DFT results

Task: estimate the r2SCAN, for the best-conducting or the mean polarisation result for Hf2TaN3 (P6_3/mmc, No. 194) (remark: above a zero of ε1 at 0.63 eV that is too damped to count).
Answer: lowest plasmon energy for the electric field along the most conductive direction or averaged over directions 16.46 eV

Task: estimate the DFT-HSE06 result for CaLa2ZnTi2O9 (P2_1/c, No. 14).
Answer: ΔE_f -3.16 eV atom⁻¹

Q: What does r2SCAN+rVV10 give for lead metaniobate (PbNb2O6) (Amm2, No. 38)?
A: The average volume per atom is 14.0 Å³ per atom.
In experiments on PbNb2O6 (R3m), the volume is 13.62 Å³/atom (diffraction).

Task: estimate the DFT (LDA) result for Ti2Ta2C3Cl2 (P-3m1).
Answer: calculated band gap E_g 0.00 eV

Q: What does derived from displacements and Berry phases for the dielectric response (r2SCAN+U) give for TiV2O6 (Pmn2_1, No. 31)?
A: The average frequency ω_avg of the polar lattice vibrations is 250 cm-1.

Task: estimate the r2SCAN+U result for CoMn2O3 (P4_2/mmc, No. 131).
Answer: total magnetic moment per atom 0.00 μB per atom

Q: What does r2SCAN+rVV10 give for pyrochlore scandium disilicate (Fd-3m, No. 227)?
A: The crystal density is 4.30 g/cm3, the decomposition energy (negative if stable) is 40 meV per atom and the atomization energy per atom is 6.90 eV atom⁻¹.
When Sc2Si2O7 (Fd-3m) is measured, the density is 4.28 g/cm³ (pyrochlore).

Q: What does r2SCAN's bands fitted to HSE06's (with spin-orbit coupling) give for Cu3WSbTe3 (R3m, No. 160) (temperature: 900, bands: hse06, carriers: electrons, doping: 19)?
A: The input bandgap (HSE06+SOC) is 0.78 eV.

Q: What does DFT-r2SCAN give for CsMg6Al5Te14 (P1, No. 1)?
A: The crystal density is 4.09 g/cm3, the decomposition energy (negative if stable) is -2 meV per atom and the atomization energy per atom is 3.21 eV atom⁻¹.

Q: What does DFT-r2SCAN give for KSnSb (P3m1, No. 156) (temperature: 300)?
A: The c-axis lattice thermal conductivity at 300 K from the Boltzmann transport equation with r2SCAN is 1.53 W m⁻¹ K⁻¹.

Task: estimate the DFT-HSE06 result for lithium vanadium disulfide (LiVS2) (P31m, No. 157).
Answer: calculated band gap E_g 1.48 eV

Task: estimate the DFT-r2SCAN result for Mg2Si2C2O3 (P-3m1, No. 164).
Answer: average volume per atom 9.7 Å³ per atom

Q: What does r2SCAN+rVV10 give for Mg3Ga2Sb2TeSe2 (Imm2)?
A: The rigidity modulus is 21 GPa and the E-modulus is 54 GPa.

Q: What does DFT-r2SCAN give for the (100) surface of K2BiIrO6 (Fm-3m)?
A: The electron work function is 3.83 eV.

Task: estimate the r2SCAN, from the optical spectrum result for 3R-tantalum disulfide (R3m, No. 160).
Answer: plasma frequency ω_p of the free electrons 3.02 eV
As measured, TaS2 (P63/mmc) has a plasma energy of 2.98 eV (single crystal, in the basal plane, in-plane reflectivity).

Q: What does Boltzmann equation in PET-MAD, on a structure that the potential relaxed and DFT didn't give for AgTaS3 (Cmcm) (temperature: 300)?
A: The relative weight of the Wigner coherence term in κ_lat at 300 K (BTE with an ML interatomic potential) is 2.72 %, the four-phonon scattering rate normalized to the total rate for heat-carrying phonons at 300 K (BTE with MLP force constants) is 17.1 %, the κ-weighted median phonon MFP (MLIP, BTE, 300 K) is 17.8 nm, the lattice thermal conductivity along the a axis at 300 K from the Boltzmann transport equation with a machine learning interatomic potential is 7.38 W m⁻¹ K⁻¹, the phononic thermal conductivity κ_ph parallel to the crystallographic b axis at 300 K from the BTE with a machine learning potential (MLP) is 1.72 W m⁻¹ K⁻¹ and the lattice thermal conductivity κ_L in the c direction at 300 K from the phonon BTE with a machine learning interatomic potential is 7.94 W m⁻¹ K⁻¹.

Task: estimate the Boltzmann equation in r2SCAN+U result for Mg30FeVO32 (P4/mmm).
Answer: mean relative phonon linewidth at 300 K (BTE, r2SCAN+U) 0.81 %

Task: estimate the DFT-r2SCAN result for Al4Si3O12 (I-42d, No. 122).
Answer: rigidity modulus 123 GPa and E-modulus 310 GPa

Q: What does DFT-r2SCAN give for Ti4Ag3 (I4/mmm, No. 139)?
A: The rigidity modulus is 45 GPa and the E-modulus is 121 GPa.

Q: What does DFT-r2SCAN give for Mg6Pd3Sn (Cmmm)?
A: The average volume per atom is 19.3 Å³ per atom.

Q: What does DFT-r2SCAN give for Pd5SbTe4 (R-3m, No. 166)?
A: The total magnetic moment per atom is 0.00 μB per atom.

Task: estimate the AMSET (on r2SCAN's bands) result for BaSn2O5 (Pbam) (wavelength: 266, thickness: 1000, diameter: 30, bias: 2, gap: HSE06, bands: semilocal).
Answer: electron drift mobility in the photodiode 130.3 cm2/V·s and photodiode hole mobility μ_h 7.5 cm2/V·s

Task: estimate the DFT-r2SCAN result for MgSc3CrZr3N8 (R-3m, No. 166).
Answer: decomposition energy (negative if stable) 26 meV per atom and DOS(E_F) 0.15 per eV per atom

Task: estimate the DFT-r2SCAN result for NaCu2O3 (Pmmn).
Answer: total magnetic moment per atom 0.00 μB per atom

Task: estimate the full matrix elements in PBEsol, on HSE06's bands result for Ge3Ir2S3 (R-3, No. 148) (carriers: holes).
Answer: hole mobility μ_h (full matrix elements) 1500 cm2/V·s

Task: estimate the DFT-r2SCAN result for orthorhombic ZnGeN2 (Pna21) (temperature: 300).
Answer: c-axis lattice thermal conductivity at 300 K from the Boltzmann transport equation with r2SCAN 66.61 W m⁻¹ K⁻¹

Q: What does r2SCAN+rVV10 give for Hg2W3MoSe8 (P-3m1, No. 164)?
A: The crystal density is 9.15 g/cm3, the decomposition energy (negative if stable) is 13 meV per atom and the atomization energy per atom is 4.40 eV atom⁻¹.

Task: estimate the r2SCAN+rVV10 result for Ba2Zn2TiN4 (P4_2/mcm, No. 132).
Answer: calculated band gap E_g 1.56 eV

Q: What does r2SCAN+rVV10 give for the (11-21) surface of Rh3Ge2Sb (P6/mmm)?
A: The surface energy γ is 1.19 J/m^2.

Q: What does r2SCAN+rVV10 give for a (101) slab of Ca2MgTe3 (P2/m, No. 10)?
A: The surface energy γ is 0.52 J/m^2.

Task: estimate the r2SCAN+rVV10 result for Sc2Ge5Te9 (P31m, No. 157).
Answer: ΔE_f -0.48 eV atom⁻¹

Task: estimate the DFT-r2SCAN result for Na7Sr8Mg9 (R-3m, No. 166).
Answer: average volume per atom 35.8 Å³ per atom